* anatase TiO2 [I41/amd]: LDA cell length a 3.747 Å, c-axis lattice parameter 9.466 Å, density 3.991 g/cc, mean distance to the closest neighbouring atom 1.915 Å, minimum interatomic distance 1.915 Å [observed: a = 3.785, c = 9.514 Å (anatase), density 3.87 g/cm³ (anatase)]
* cubic boron monoarsenide, (110)-oriented surface, film thickness 8.5 Å: PBE valence band maximum below the vacuum level 5.17 eV
* B1 manganous oxide, (110)-oriented surface, film thickness 7.9 Å: PBE (remark: not the ground state) net spin moment 2.37 Bohr magnetons per atom
* cubic GeNiSi [F$\bar{4}$3m, #216], (110)-oriented surface, film thickness 5.9 Å: AM05 WF 4.72 eV
* 4H-metallic silver [P6$_{3}$/mmc, #194], (0001)-oriented surface, film thickness 11.8 Å: PBE+rVV10L WF 4.59 eV [observed: Ag (fcc, Fm-3m): work function 4.31 eV (thermionic)]
* TaW3S4Se4 [P3m1], neutral O interstitial, 36-atom cell: LDA electronic density of states near the Fermi level (within about 0.4 eV) 0.196 states/eV per atom
* monoclinic indium aluminum phosphide (In$_{4}$AlP$_{5}$) [Cm, #8]: HSE06 theoretical widest band gap in the vicinity of the Fermi level 1.622 eV, theoretical HOMO-LUMO energy gap ΔE$_{HL}$ 1.622 eV [observed: Al0.2In0.8P (P63mc): band gap 1.8 eV (nanostructure, 300 K, broad cathodoluminescence peak assigned to the shell)]
* tetragonal mercury zinc telluride (Hg$_{4}$ZnTe$_{5}$) [I$\bar{4}$m2, #119], (100)-oriented surface, film thickness 7.0 Å: LDA valence band maximum below the vacuum level 5.16 eV
* cubic Cs$_{2}$PbGeBr$_{6}$ [Fm$\bar{3}$m, #225]: PBEsol density 4.677 g/cc, mean distance to the closest neighbouring atom 3.007 Å, cell length a 11.33 Å, mean separation ⟨d⟩ between bromine and its 2 closest neighbors 2.833 Å
* Se [C2]: PBEsol0 theoretical band gap E$_{g}$ 1.30 eV [observed: Se (P3121): band gap 1.8 eV (298 K)]
* monoclinic GeSi$_{2}$N$_{4}$ [P2$_{1}$/m, #11]: HSE06@PBE theoretical band gap E$_{g}$ 5.21 eV
* monoclinic tungsten molybdenum chromium nitride (W$_{2}$MoCrN$_{4}$) [Cm, #8]: PBE (remark: doubtful: it includes the strain energy of another functional's geometry) E$_{f}$ -0.48 eV atom⁻¹